Calculations on HfNbGe4 (F222) (+3% biaxial strain in the (001) plane) with PET-MAD-S 1.6 (machine-learned potential) yield a ΔE vs. the undeformed cell of 17.78 meV per atom and an average in-plane stress (tensile positive) of 5.338 GPa.
With MACE-MPA-0 (machine-learned potential), we obtain for monoclinic GaAlO$_{3}$ (Cm) an average volume per atom of 10 A^3/atom.
With GGA-PBEsol, we obtain for monoclinic Si$_{5}$GeP$_{8}$ (Pm) a ρ of 2.753 g/cm³, an average nearest-neighbor distance ⟨d$_{NN}$⟩ of 2.237 Å, a unit-cell edge length a of 9.473 Å, a b of 3.556 Å, a c lattice constant of 9.483 Å and a cell angle beta (conventional cell) of 119.5 degrees.
With GGA-PBEsol, we obtain for orthorhombic NaLiCl$_{2}$ (Amm2) an enthalpy of formation of -1.8 eV/atom.
With GGA-PBEsol, we obtain for hcp copper ((0001) plane strained biaxially by -2%) a calculated E$_{gap}$ of 0.0 eV. In the lab, unstrained Cu (Fm-3m) shows a band gap of 0 eV (a metal, no gap).
With GGA-PBEsol, we obtain for hexagonal TaWNi$_{6}$ (P$\bar{6}$m2) ((0001) biaxial strain, ε$_{∥}$ = -2.4%, ε$_{⊥}$ = 0) an electronic density of states near the Fermi level (within about 0.2 eV) of 0.499 states/eV per atom, a ΔE vs. the undeformed cell of 28.91 meV per atom and an average in-plane stress (tensile positive) of -17.49 GPa.
Calculations on HfZr2GeO8 (Amm2) (at 1.5 GPa) with GGA-PBEsol yield an average volume per atom of 11 A^3/atom.
With r²SCAN, we obtain for β-PdZn (P4/mmm) (remark: doubtful) a wavenumber of the lowest-lying optical phonon at the Brillouin zone centre (negative if imaginary) of 160.8 cm^-1.
With GGA-PBEsol, we obtain for rhombohedral Na$_{2}$Ta$_{4}$O$_{11}$ (R$\bar{3}$c) a harmonic average of the effective mass of holes over crystal directions of 1.442 m_0.
Calculations on monoclinic RuCo$_{3}$Ge$_{2}$Si$_{2}$ (Cm) with MACE-MPA-0 (machine-learned potential) yield a wavenumber of the lowest-lying optical phonon at the Brillouin zone centre (negative if imaginary) of 104.7 cm^-1.
With vdW-DF-cx, we obtain for hexagonal InGaS$_{2}$ (P$\bar{6}$m2) a calculated E$_{gap}$ of 1.0 eV.
Calculations on monoclinic Mo$_{4}$SeTe$_{7}$ (Pm) ((001) biaxial strain, ε$_{∥}$ = -2.4%, ε$_{⊥}$ = 0) with HSE06@PBE yield a calculated min. direct gap of 1.115 eV.